Simulation summary

Mg2Hg2SSe3 in R3m | BEEF-vdW (remark: doubtful: the gap is so narrow that the bands may be crossed or inverted) | computed lowest direct band-gap energy E_dir: 0.114 eV
VS2H in R3m, ε = +3% along [1-100], all other strain components zero | r2SCAN+D3(BJ) | computed lowest direct band-gap energy E_dir: 1.979 eV
copper mercury tin sulfide Cu2HgSnS4 in I-42m, 6 GPa | GW (G0W0@HSE06) | computed lowest direct band-gap energy E_dir: 0.554 eV | median energy of optical transitions: 4.547 eV; vs experiment: Cu2HgSnS4 (I-42m) at ambient pressure: band gap 0.9 eV (powder, diffuse reflectance)
BaLaSe2F in P4/nmm | MN15 | computed lowest direct band-gap energy E_dir: 2.291 eV
indium zirconium chloride In2ZrCl6 in P-31m, 1.5 GPa | LDA (VWN) | computed lowest direct band-gap energy E_dir: 1.874 eV
YCuTe2 in C2/m | mTASK | computed lowest direct band-gap energy E_dir: 1.527 eV
nickel cadmium fluoride NiCdF6 in R-3, [0001] axis strained uniaxially by -2% | hybrid DFT (HSE06) | computed lowest direct band-gap energy E_dir: 3.855 eV | m_h* (harmonic average over directions): 3.211 m_0
Ga3Al2P3As2 in R3m | hybrid DFT (HSE06) | computed lowest direct band-gap energy E_dir: 2.156 eV
calcium bismuth titanium oxide CaBi2TiO6 in R3 | DFT-PBEsol | computed lowest direct band-gap energy E_dir: 2.985 eV
Zn2STe in R3m | DFT-PBEsol | computed lowest direct band-gap energy E_dir: 0.251 eV
alpha-Ga4GeO8 in C2/m | hybrid DFT (HSE06) | computed lowest direct band-gap energy E_dir: 4.201 eV
magnesium aluminum zirconium oxide MgAl2ZrO6 in P-3m1 | HSEsol | computed lowest direct band-gap energy E_dir: 3.179 eV
Ga7N2P5 in I-4m2 | hybrid DFT (HSE06) | computed lowest direct band-gap energy E_dir: 1.242 eV
C14H8Se2 in P21/c, 1.5 GPa | r2SCAN+rVV10+SOC | computed lowest direct band-gap energy E_dir: 2.532 eV
indium tungsten oxide In6WO12 in R-3, shear strain of +5.4% between the [1-100] and [0001] directions | DFT (r2SCAN) | computed lowest direct band-gap energy E_dir: 2.671 eV
C8H9NOS in P-1, 4.5 GPa | GW (G0W0@r2SCAN) | computed lowest direct band-gap energy E_dir: 5.454 eV